DFT results

When InLuTe2 (space group R3m) is calculated with PET-OMAD-S (machine-learned potential), the average volume per atom is 30.9 Å^3/atom.

When SnGeSi6 (space group Pmm2) is calculated with hybrid DFT (HSE06), the average volume per atom is 22.0 Å^3/atom.

We ran r²SCAN+rVV10 on Cu3V (space group Pm-3m) and found that its average volume per atom is 12.4 Å^3/atom.

When Sr2Tl3GaP4 (space group Cm) is calculated with PET-MAD-S 1.6 (machine-learned potential), the average volume per atom is 26.5 Å^3/atom.

We ran DFT (r2SCAN) on RbNa4CuO2Se (space group P4/mmm) and found that its average volume per atom is 21.8 Å^3/atom.

We ran PET-OMAD-S (machine-learned potential) on GeIn2MgN4 (space group I-42m) and found that its average volume per atom is 13.6 Å^3/atom.

When Ag2BaInSn (space group I-4m2) is calculated with DFT (r2SCAN), the average volume per atom is 27.0 Å^3/atom.

We ran MACE-MPA-0 (machine-learned potential) on B2BaO3S3Zr (space group P1) and found that its average volume per atom is 17.8 Å^3/atom.

We ran DFT (PBEsol) on Ba2ClN (space group R-3m) and found that its average volume per atom is 26.7 Å^3/atom.

When Ta3Ag2 (space group Fmmm) is calculated with PET-OMat-S (machine-learned potential), the average volume per atom is 17.9 Å^3/atom.

When BiHf2Sb2Sn (space group Cm) is calculated with BEEF-vdW, the average volume per atom is 25.1 Å^3/atom.

We ran DFT (PBEsol) on O2Sc (space group P-1) and found that its average volume per atom is 10.8 Å^3/atom.

When BaCdOPo (space group P63mc) ((10-10) biaxial strain, ε = +1.5%) is calculated with DFT (PBEsol), the average volume per atom is 29.1 Å^3/atom.

When Cu4InMg (space group F-43m) is calculated with DFT (r2SCAN), the average volume per atom is 14.2 Å^3/atom.

We ran rSCAN on ClScSe (space group F-43m) and found that its average volume per atom is 22.5 Å^3/atom.

When As3Ga5Sb2 (space group R3m) is calculated with r²SCAN+D3(BJ)+SOC, the average volume per atom is 24.8 Å^3/atom.

When Bi2CuO4 (space group P4/ncc) is calculated with DFT (PBEsol) (remark: not the ground state), the average volume per atom is 14.8 Å^3/atom. Experiment gives it a volume of 15.03 Å³/atom (290 K, diffraction).

We ran BEEF-vdW on spinel Ga2O4Zn (+1.5% [110] uniaxial strain) and found that its average volume per atom is 11.0 Å^3/atom.

We ran DFT (r2SCAN) on In2La3Zn (space group P4/mmm) ((001) biaxial strain, ε = +0.75%) and found that its average volume per atom is 29.6 Å^3/atom.

We ran MS2 on CdOSc2Zr (space group P4/mmm) and found that its average volume per atom is 17.4 Å^3/atom.

We ran DFT (PBEsol) on Rh (space group Fm-3m) and found that its average volume per atom is 13.5 Å^3/atom. In the lab, it shows a volume of 13.75 Å³/atom (diffraction).

When anti-NiAs-type NNb is calculated with DFT (LDA), the average volume per atom is 10.5 Å^3/atom. Experimentally, it has a volume of 10.55 Å³/atom (diffraction).

We ran r²SCAN+rVV10 on AgPd2Zn (space group P4/mmm) and found that its average volume per atom is 14.7 Å^3/atom.

When MgZn2Te3 (space group Imm2) is calculated with DFT (r2SCAN), the average volume per atom is 30.3 Å^3/atom.

We ran vdW-DF3-opt2 on Ag2AlLaMg (space group I-4m2) and found that its average volume per atom is 22.4 Å^3/atom.

We ran DFT (r2SCAN) on TaNbMo (space group Imma) and found that its average volume per atom is 17.8 Å^3/atom.

When BaPdZn2 (space group R-3m) ((0001) biaxial strain, ε = +2.4%) is calculated with DFT (LDA), the average volume per atom is 23.1 Å^3/atom.

We ran DFT (PBEsol) on AuBrCsRb (space group F-43m) and found that its average volume per atom is 35.9 Å^3/atom.

We ran PET-OMat-S+D3(BJ) (machine-learned potential) on Al5As4Sb (space group I-4m2) (-1% [001] uniaxial strain) and found that its average volume per atom is 23.9 Å^3/atom.

We ran DFT (PBEsol) on Mg2GeTe4 (space group I-42m) and found that its average volume per atom is 34.1 Å^3/atom.

When CoMoRu4 (space group R3) ((0001) biaxial strain, ε = +1.6%) is calculated with BEEF-vdW, the average volume per atom is 14.0 Å^3/atom.

We ran PBEsol+D3(BJ)+U on As2Be3PRbZn (space group Pmm2) and found that its average volume per atom is 17.0 Å^3/atom.